Calculated properties

## Li3PS2Se2 (Fmm2, orthorhombic)
DFT (PBE) results
cell volume per atom: 21.8 Å3/atom

## SnSi3O8 (P3m1, trigonal)
DFT (PBE) results
cell volume per atom: 19.8 Å3/atom

## hexagonal WC
CHGNet 0.3.0 (machine-learned potential) results
elastic stiffness constant C44: 33.27 GPa
VRH Poisson's ratio: 0.371
aggregate compressional wave velocity VP: 4.492 km s⁻¹
transverse elastic wave velocity in the polycrystal: 2.033 km s⁻¹
θD from elastic constants: 310.5 K
experimental value: C44 328 GPa (single crystal, ultrasonic pulse-echo), Poisson's ratio 0.22 (hexagonal), longitudinal speed of sound 7060 m/s (ceramic, hot-pressed armor-grade), transverse speed of sound 4.4 km/s (ceramic, 98.5% dense, sound velocity measurement), Debye temperature 621 K (calorimetric, per gram-atom basis, average or preferred value, low-temperature heat capacity)

## WTiO4 (Cmmm)
DFT (r2SCAN) results
cell volume per atom: 10.8 Å3/atom

## α-MoGe2, uniaxial [100] strain of +2.4%
DFT (PBEsol) results
electronic density of states near the Fermi level (within about 0.4 eV): 0.164 states/eV per atom
E_strained − E_unstrained: 6.813 meV atom⁻¹
σ (uniaxial, tension positive): 5.803 GPa

## Sn2In2Cu (C2/c, monoclinic), +1% isotropic strain within the (100) plane
DFT (PBEsol) results
cell length a: 6.359 Å
b-axis lattice constant: 11.61 Å
cell parameter along the c axis: 6.282 Å
mass density: 7.605 g/cm3
average nearest-neighbor distance ⟨dNN⟩: 2.728 Å
shortest center-to-vertex distance in the Sn coordination polyhedron: 2.705 Å

## AlRuLa2O6 (I4/m, tetragonal), uniaxial [001] strain of -1.2%
DFT (PBE) results
computed energy band gap: 0.00 eV

## BiSnAu2 (P-6m2, hexagonal)
DFT (PBEsol) results
(ρλ)_c: 12.79 10⁻¹⁶ Ω m²

## ReWSe4 (P-6m2, hexagonal)
rev-vdW-DF2 results
mass density: 9.296 g/cm3
average nearest-neighbor distance ⟨dNN⟩: 2.540 Å
cell length a: 3.309 Å
cell parameter along the c axis: 12.92 Å
average distance from the W site to its 6 nearest neighbors: 2.549 Å

## Zn3S2Se (Cm)
vdW-DF2 results
hole eff. mass (directional harmonic avg.): 0.327 mₑ

## B2 LaMg (Pm-3m, cubic)
LDA (VWN) results
electronic density of states near the Fermi level (within about 0.2 eV): 1.019 states/eV per atom
⟨vF⟩: 3.731 10⁵ m/s

## Re3WSe2Te6 (P3m1, trigonal)
DFT (LDA) results
magnetic moment: 0.00 μB per atom

## Al2YLaO6 (P4/mmm, tetragonal)
DFT (PBE) results
formation energy from the elements: -3.19 eV/atom

## MnGa2SnO6 (P-6m2)
PET-OMat-S (machine-learned potential) results
remark: without LO-TO splitting
maximum zone-center phonon frequency (no LO-TO splitting): 684 cm^-1

## As6SSe4Te4, freestanding sheet, lattice fixed to that of Sb6SSe4Te4
DFT (LDA) results
remark: doubtful: a control may not isolate what it is meant to, or may not be quite as described
hole eff. mass (directional harmonic avg.): 0.883 mₑ

## Na6SbBi (P-6m2, hexagonal)
DFT (PBE) results
formation energy from the elements: -0.41 eV/atom

## Ru2CoNi (P4/mmm)
DFT (LDA) results
remark: doubtful
lowest optical phonon frequency at Γ (imaginary shown as negative): 157.3 cm^-1

## MoWN2 (P3m1, trigonal)
DFT (PBE) results
electronic density of states near the Fermi level (within about 0.2 eV): 0.353 states/eV per atom

## NiCoSi4 (R-3m, rhombohedral), -2% isotropic strain within the (10-10) plane
GFN1-xTB (tight binding) results
cell volume per atom: 14.1 Å3/atom

## PbNi2SrO6 (Amm2, orthorhombic)
PBE+U results
cell volume per atom: 11.8 Å3/atom

## Fe2SrOS2 (Pmmn, orthorhombic)
SevenNet-0 (machine-learned potential) results
lowest optical phonon frequency at Γ (imaginary shown as negative): -25.60 cm^-1

## AlInPSb (Pmm2, orthorhombic)
revPBE+D3(BJ) results
remark: without LO-TO splitting
maximum zone-center phonon frequency (no LO-TO splitting): 387 cm^-1

## Ge6SSe2Te3 (C2/m, monoclinic)
DFT (PBE) results
remark: doubtful: the gap is so narrow that the bands may be inverted
average electron effective mass: 0.11 mₑ

## WTi3Si4 (Pmm2)
SCAN results
remark: doubtful: the average over energy may be far from the value at the Fermi level itself, and can even change the other way
electronic density of states near the Fermi level (within about 0.2 eV): 0.445 states/eV per atom